First-principles data

TaTiAl6 (P-6m2) by PBEsol -> average volume per atom 15.7 Å³/atom
rhombohedral BiFeO3 (R3c), at 10 GPa by PET-OMat-S (machine-learned potential) -> average volume per atom 11.9 Å³/atom [experimental value: BiFeO3 (R3c) at ambient pressure: volume 12.46 Å³/atom (298 K, diffraction)]
ZrTaF6 (Fm-3m) by PBE -> average volume per atom 18.2 Å³/atom
hexagonal N2 W1 (P6₃/mmc), ε_[0001] = -2.4%, uniaxial by PET-OMat-S (machine-learned potential) -> average volume per atom 9.6 Å³/atom [experimental value: unstrained N2 W1 (R-3m): volume 13.18 Å³/atom (diffraction)]
Fe2Co3Cu3 (P4mm), +3.6% biaxial strain in the (001) plane by PBE -> average volume per atom 11.7 Å³/atom
LiGaNb2O6 (Pmm2), at 8 GPa by PET-OMat-S (machine-learned potential) -> average volume per atom 11.5 Å³/atom
trigonal C4 Hf3 Ti3 (P3m1), external pressure of 4 GPa by r2SCAN -> average volume per atom 13.5 Å³/atom
triclinic F5 O2 Pb2 V1 (P1̄) by PBE+U -> average volume per atom 15.3 Å³/atom [experimental value: volume 14.36 Å³/atom (100 K, diffraction)]
tetragonal Fe1 P1 Ta4 (P4/mcc) by PBE -> average volume per atom 15.8 Å³/atom
CuPt-ordered Ga2PAs (R3m), +3% uniaxial strain along [0001] by PBEsol -> average volume per atom 22.2 Å³/atom
orthorhombic N2 Nb1 V1 (Pmmn) by PBE -> average volume per atom 9.8 Å³/atom
TiSi (Cmmm) by WC -> average volume per atom 14.3 Å³/atom